zincite (ZnO), on the r2SCAN structure | r²SCAN with independent particles and r²SCAN's gap (remark: at long wavelengths) | real part of the refractive index 2.09 | birefringence 0.0104 [expt.: refractive index = 2.008 (298 K), size of the birefringence = 0.016 (zincite, at 589 nm, natural crystal, 99.63% ZnO)]
olivine-type LiMgPO4, on the r2SCAN+D4 structure | DFT (r2SCAN) (remark: of the electrons alone, at long wavelengths) | real part of the refractive index 1.61 | birefringence 0.0185
Cs2W3O9(TeO3) [P63] | PBE0 (remark: of the electrons alone, at long wavelengths) | real part of the refractive index 1.93 | birefringence 0.143
LiI [Fm-3m, cubic] | r²SCAN+rVV10 (remark: of the electrons alone, at long wavelengths) | real part of the refractive index 1.97 | birefringence 0.000 [expt.: refractive index = 1.955 (at 589 nm, 298 K)]
alpha-Al2O3 [R-3c] | RPBE (remark: of the electrons alone, at long wavelengths) | real part of the refractive index 1.81 | birefringence 0.00836 [expt.: refractive index = 1.76 (sapphire, birefringent), size of the birefringence = 0.008 (corundum, single crystal, visible)]
BiNbO4 [Pnna] | HSE06+D3 (remark: of the electrons alone, at long wavelengths) | real part of the refractive index 2.29 | birefringence 0.0767
alpha-LiIO3 | PBE+D3 (remark: of the electrons alone, at long wavelengths) | real part of the refractive index 1.99 | birefringence 0.134 [expt.: refractive index = 1.883 (hexagonal, at 633 nm), size of the birefringence = 0.15 (α, single crystal, approximate, no - ne)]
MgO [Fm-3m], on the r2SCAN+D4 structure | DFT (r2SCAN) (remark: of the electrons alone, at long wavelengths) | real part of the refractive index 1.73 | birefringence 0.000 [expt.: refractive index = 1.735 (periclase, at 589 nm)]
CaV2O6 [C2/m, monoclinic] | DFT (PBE) (remark: it relaxed far from the starting structure; of the electrons alone, at long wavelengths) | real part of the refractive index 1.93 | birefringence 0.310
chalcopyrite AgGaSe2 [I-42d], on the r2SCAN structure | r²SCAN with independent particles and HSE06's gap (remark: at long wavelengths) | real part of the refractive index 2.68 | birefringence 0.0383 [expt.: refractive index = 2.6 (chalcopyrite, mid-infrared), size of the birefringence = 0.033 (single crystal, negative (ne < no))]
diopside (CaMgSi2O6) [C2/c] | DFT (PBE) (remark: of the electrons alone, at long wavelengths) | real part of the refractive index 1.73 | birefringence 0.0413 [expt.: refractive index = 1.65 (diopside, at 589 nm, single value listed), size of the birefringence = 0.03 (diopside, single crystal, at 589 nm, natural mineral, gamma minus alpha)]
yttrium aluminum garnet (Y3Al5O12) | revPBE+D3 (remark: of the electrons alone, at long wavelengths) | real part of the refractive index 1.90 | birefringence 0.000 [expt.: refractive index = 1.82 (garnet, cubic, at 1064 nm)]
Li2SO4·H2O [P21, monoclinic], on the r2SCAN structure | r²SCAN with independent particles and HSE06's gap, at 589 nm | real part of the refractive index 1.51 | birefringence 0.0188 [expt.: refractive index = 1.4615 (monoclinic, at 589 nm, least principal value), size of the birefringence = 0.025 (single crystal, at 532 nm)]
ilmenite NiTiO3 | PBEsol+U (remark: of the electrons alone, at long wavelengths, on the crystal relaxed again in that) | real part of the refractive index 2.42 | birefringence 0.202
celestine (SrSO4) [Pnma, orthorhombic] | r²SCAN+D3 (remark: of the electrons alone, at long wavelengths) | real part of the refractive index 1.64 | birefringence 0.0120 [expt.: refractive index = 1.62 (celestite, at 589 nm, birefringent), size of the birefringence = 0.009 (celestine, at 589 nm, gamma minus alpha)]
Bi3FeMo2O12 [C2/c, monoclinic] | hybrid DFT (HSE06) (remark: of the electrons alone, at long wavelengths) | real part of the refractive index 2.22 | birefringence 0.0987
chalcopyrite CdGeP2 [I-42d, tetragonal] | PBE0 (remark: of the electrons alone, at long wavelengths) | real part of the refractive index 3.09 | birefringence 0.0116 [expt.: refractive index = 3.15 (chalcopyrite, at 10600 nm), size of the birefringence = 0.0135 (at 2100 nm, optically positive, prism)]
Cu3CdTi4O12 [Im-3, cubic] | revPBE+D3 (remark: of the electrons alone, at long wavelengths) | real part of the refractive index 3.23 | birefringence 0.000
spinel CdCr2Se4 [Fd-3m] | BLYP (remark: of the electrons alone, at long wavelengths) | real part of the refractive index 3.54 | birefringence 0.000 [expt.: refractive index = 3.02 (spinel, 298 K)]
Ba3V4O13 [C2/c] | PBE0 (remark: of the electrons alone, at long wavelengths) | real part of the refractive index 1.77 | birefringence 0.0424
HoFeO3 [Pnma, orthorhombic] | hybrid DFT (HSE06) (remark: of the electrons alone, at long wavelengths) | real part of the refractive index 2.23 | birefringence 0.0531 [expt.: size of the birefringence = 0.042 (orthorhombic perovskite, at 633 nm)]
Y3Fe5O12 [Ia-3d] | PBE+D3 (remark: of the electrons alone, at long wavelengths) | real part of the refractive index 3.11 | birefringence 0.000 [expt.: refractive index = 2.22 (single crystal, at 1153 nm)]
rutile MnF2 [P42/mnm, tetragonal] | revPBE+D3 (remark: D3 may have made this false; of the electrons alone, at long wavelengths) | real part of the refractive index 1.67 | birefringence 0.000204 [expt.: refractive index = 1.476 (rutile, single crystal), size of the birefringence = 0.029 (at 632 nm)]
wolframite-type MgWO4 | hybrid DFT (HSE06) (remark: of the electrons alone, at long wavelengths) | real part of the refractive index 1.97 | birefringence 0.181 [expt.: refractive index = 2.2027 (at 633 nm, greatest principal value, prism coupler)]